{"compound": "AlPS2Te2", "space_group": "C2, monoclinic", "method": "PBE+D3(BJ)", "hole mass (harmonic mean over directions) [m_e]": 0.826, "shear modulus (Hill average) [GPa]": 7.00, "Young's modulus (Hill average) [GPa]": 18.06}
{"compound": "Al3Sn", "space_group": "I4/mmm, tetragonal", "method": "DFT-PBEsol", "density of states within about 0.2 eV of the Fermi level [states/eV per atom]": 0.436}
{"compound": "wurtzite cadmium(II) telluride", "method": "WC", "volume [Å³/atom]": 34, "experimental value": "CdTe (F-43m): volume 34.01 Å³/atom (diffraction)"}
{"compound": "Pd2Si", "space_group": "P63/mmc", "system": "on the lattice of Ni2Si", "method": "DFT-PBE", "density of states within about 0.2 eV of the Fermi level [states/eV per atom]": 0.305}
{"compound": "FeAlF5", "space_group": "Immm", "method": "vdW-DF2", "largest spin moment on one atom [μB]": 3.695}
{"compound": "PdSeS", "space_group": "P21/c", "system": "-0.5% uniaxial strain along [001]", "method": "r²SCAN+rVV10", "energy relative to the unstrained cell [meV/atom]": 0.039, "uniaxial stress, positive in tension [GPa]": -0.124}
{"compound": "HfZr4NbN6", "space_group": "Cm, monoclinic", "system": "biaxial ε∥ = -1.5%, (001) plane", "method": "DFT (r2SCAN)", "density of states within about 0.4 eV of the Fermi level [states/eV per atom]": 0.324, "energy relative to the unstrained cell [meV/atom]": 9.927, "mean in-plane stress, positive in tension [GPa]": -9.104}
{"compound": "Gd2FeSbO7", "space_group": "Imma, orthorhombic", "method": "PBE+U", "volume [Å³/atom]": 13}
{"compound": "MgSnZn2O4", "space_group": "P-42m, tetragonal", "system": "+1.6% [001] uniaxial strain", "method": "PBE+D3", "remark": "doubtful: it includes the strain energy of another functional's geometry", "energy relative to the unstrained cell [meV/atom]": 0.523}
{"compound": "alpha-CoI2", "space_group": "P-3m1", "method": "hybrid DFT (HSE06)", "remark": "not the ground state", "magnetic moment [μB/atom]": 1.0}
{"compound": "Rb2TaNbO6", "space_group": "P4/mmm, tetragonal", "method": "DFT (r2SCAN)", "formation energy [eV/atom]": -2.8}
{"compound": "AlB7N8", "space_group": "Pmm2, orthorhombic", "system": "under 2 GPa", "method": "PBE+D3(BJ)", "hole mass (harmonic mean over directions) [m_e]": 1.255}
{"compound": "Th3Al2", "space_group": "P4/mbm, tetragonal", "system": "biaxial ε∥ = +3%, (001) plane", "method": "DFT (r2SCAN)", "lattice constant a [Å]": 8.853, "lattice constant c [Å]": 3.620, "density [g/cm³]": 8.779, "mean distance to the nearest neighbour [Å]": 3.092, "shortest distance from Th to its first shell of neighbours [Å]": 3.152, "strain normal to the (001) plane [%]": -2.951, "experimental value": "unstrained Th3Al2 (tetragonal, P4/mbm): density 9.02 g/cm³ (powder, X-ray density); unstrained Th3Al2 (tetragonal, P4/mbm): a = 8.13, c = 4.22 Å (X-ray diffraction)"}
{"compound": "lanthanum oxyselenide", "space_group": "P-3m1, trigonal", "method": "DFT-PBEsol", "hole mass (harmonic mean over directions) [m_e]": 0.952}
{"compound": "NbW2MoSe8", "space_group": "Pmm2, orthorhombic", "system": "+1% [001] uniaxial strain", "method": "rev-vdW-DF2", "theoretical band gap [eV]": 0.0}
{"compound": "BaAl2ZrO6", "space_group": "P4/mmm", "system": "on the lattice of BaAl2TiO6", "method": "DFT-PBE", "hole mass (harmonic mean over directions) [m_e]": 1.894}
{"compound": "Ba2RuMnBi4", "space_group": "I-4m2, tetragonal", "system": "biaxial ε∥ = +1%, (001) plane", "method": "DFT-PBE", "remark": "doubtful", "volume [Å³/atom]": 31}
{"compound": "Ge2Sb2Se5", "space_group": "Cm", "system": "+0.8% biaxial strain in the (010) plane", "method": "optB88-vdW", "energy relative to the unstrained cell [meV/atom]": 0.793, "mean in-plane stress, positive in tension [GPa]": 0.540}
{"compound": "WSSe", "space_group": "P3m1, trigonal", "method": "PBE+D3(BJ)", "theoretical band gap [eV]": 0.7, "experimental value": "WSSe (P3m1): optical gap 1.89 eV (film, 1 layer, 4 K, reflectance contrast and photoluminescence)"}
{"compound": "In2Al3P2As3", "space_group": "R3m", "system": "at 2 GPa", "method": "HSE06+D3(BJ)", "theoretical band gap [eV]": 1.5}
{"compound": "fcc strontium", "method": "PET-OMat-S (machine-learned potential)", "bulk modulus [GPa]": 12, "experimental value": "bulk modulus 12.08 GPa (298 K, isothermal)"}
{"compound": "MgZnO2", "space_group": "P3m1", "system": "+2% uniaxial strain along [0001]", "method": "DFT-PBEsol", "lattice constant a [Å]": 3.245, "lattice constant c [Å]": 15.72, "density [g/cm³]": 4.227, "mean distance to the nearest neighbour [Å]": 1.976, "shortest distance from Mg to its first shell of neighbours [Å]": 1.964, "longest distance from Mg to its first shell of neighbours [Å]": 1.996}
{"compound": "AgBiO2", "space_group": "C2/m, monoclinic", "method": "PBE+D3(BJ)", "theoretical band gap [eV]": 1.2}
{"compound": "RuNiAl2", "space_group": "P4/mmm", "method": "DFT-PBEsol", "lattice constant a [Å]": 2.971, "lattice constant c [Å]": 5.673, "density [g/cm³]": 7.090, "mean distance to the nearest neighbour [Å]": 2.533, "shortest distance from Al to its first shell of neighbours [Å]": 2.532, "longest distance from Al to its first shell of neighbours [Å]": 2.971}
{"compound": "RbLi6BiO6", "space_group": "R-3m, rhombohedral", "method": "MACE-MPA-0 (machine-learned potential)", "elastic constant C44 [GPa]": 51.08, "Poisson's ratio (Hill average)": 0.253, "longitudinal speed of sound in a polycrystal [km/s]": 5.977, "transverse speed of sound in a polycrystal [km/s]": 3.437, "elastic Debye temperature [K]": 503.8}
{"compound": "GaY2BN4", "space_group": "Pm, monoclinic", "method": "DFT (LDA)", "hole mass (harmonic mean over directions) [m_e]": 0.660}
{"compound": "Ag3CuIn8", "space_group": "C222, orthorhombic", "method": "DFT-PBEsol", "density of states within about 0.4 eV of the Fermi level [states/eV per atom]": 0.378}
{"compound": "ordered AlP0.25As0.75", "space_group": "Amm2, orthorhombic", "method": "GFN1-xTB (tight binding)", "lowest optical phonon at the zone centre (negative if imaginary) [cm⁻¹]": 47.89}
{"compound": "CuVOTe", "space_group": "P4/nmm, tetragonal", "system": "biaxial ε∥ = -1%, (001) plane", "method": "DFT-PBEsol", "strain normal to the (001) plane [%]": 0.711}
{"compound": "calcite-type zinc(II) carbonate", "system": "-2.4% [0001] uniaxial strain", "method": "DFT-PBEsol", "mean transverse strain [%]": 0.538}
{"compound": "Cd4S3Se", "space_group": "Cm", "method": "PBE+D3(BJ)", "volume [Å³/atom]": 26}
{"compound": "ordered Cd0.5Zn0.5Se", "space_group": "R3m, rhombohedral", "system": "biaxial ε∥ = +1.5%, (0001) plane", "method": "SevenNet-l3i5 (machine-learned potential)", "remark": "without LO-TO splitting", "highest zone-center phonon [cm-1]": 194}